Computed values

With r²SCAN, we obtain for Ca3O12Te2Zn3 (space group Ia-3d) a mean atomic volume of 12.4 A^3/atom. Measurements on it find a volume of 12.60 Å³/atom (diffraction). Calculations on the (11-20) surface of Ni2In3 (space group P-3m1) (sites: 1) with RPA, on RPBE's structures yield an E_ads(H) from the RPA of -0.29 eV. With r²SCAN, we obtain for NNiY2 (space group Cmcm) a formation enthalpy of -1.09 eV atom⁻¹. With r²SCAN, we obtain for Co2MnSc (space group Fm-3m) a modulus of rigidity of 72 GPa and an E of 186 GPa. With r²SCAN, we obtain for a MgP4Si2Zn(110) slab (space group I-4) a surface energy of 0.91 J m-2. Calculations on Ce3Ge2Si (space group Cmcm) with r²SCAN yield a highest magnetic moment on any atom of 1.12 Bohr magnetons, a saturation magnetisation μ_0M_s of 0.00 T, an absolute DOS spin polarization at E_F of 0.00 % and an energetic preference for ferromagnetism over the lowest-lying alternative ordering of -11 meV per magnetic atom. With r²SCAN, we obtain for I6InSc (space group P-31m) a total magnetic moment per atom of 0.00 μ_B/atom. Calculations on CuGdGe24NaP5Si32 (space group P1) with r²SCAN (remark: the magnetic order is undecided) yield a total magnetic moment per atom of 0.11 μ_B/atom. With r²SCAN, we obtain for a CuPdSb2(20-21) slab (space group P-3m1) a vacuum work function of 4.61 eV. With r²SCAN, we obtain for C6HfMo3Ti2 (space group P6322) a mean atomic volume of 10.5 A^3/atom. With HSE06, we obtain for IrPt2Sb3Sc2Zr (space group Imm2) a calculated lowest direct bandgap of 1.59 eV, a calculated band gap with SOC of 1.15 eV, a density ρ of 9.88 g/cm^3 and a formation energy ΔE_cp relative to the most competing phases of 16 meV/atom. Calculations on Pt8V (space group I4/mmm) with PBEsol yield a mean atomic volume of 14.7 A^3/atom. Calculations on AuHg2 (space group P63/mmc) with r²SCAN+rVV10 yield a total magnetic moment per atom of 0.00 μ_B/atom. With r²SCAN, we obtain for GeVZr (space group I4/mmm) a modulus of rigidity of 85 GPa and an E of 210 GPa. Calculations on ZrPd5Si (space group P4/mmm) with r²SCAN yield a mean atomic volume of 15.7 A^3/atom. With r²SCAN+U, we obtain for Mo11O48PdTa12 (space group Fmm2) (remark: the magnetic order is undecided) a highest magnetic moment on any atom of 1.75 Bohr magnetons, a saturation magnetisation μ_0M_s of 0.03 T and an energetic preference for ferromagnetism over the lowest-lying alternative ordering of -53.3 meV per magnetic atom. Calculations on As6O25Si5 (space group R-3) with r²SCAN+rVV10, without spin-orbit coupling, over all directions yield a m_e* of 0.55 m₀. Calculations on GaHg2KS4 (space group I222) with HSE06 yield a calculated band gap of 2.43 eV. With HSE06, we obtain for MgHfO3 (space group R3c) a mean atomic volume of 11.4 A^3/atom. With HSE06, we obtain for AlLiN4SiSn (space group Pc) a calculated band gap of 3.89 eV. With r²SCAN, we obtain for a NbRe2Ta(331) slab (space group Fm-3m) a surface energy of 3.52 J m-2. Calculations on BBeBiO6Si (space group Pca21) with r²SCAN+rVV10 yield a B_0 of 80 GPa. Calculations on CuLi3O2 (space group Ibam) with r²SCAN yield a B_0 of 89 GPa. Calculations on Al2LiMg2PTe4 (space group P21) with evGW0 from r²SCAN yield a lowest direct quasiparticle bandgap at the evGW₀ level of 4.08 eV.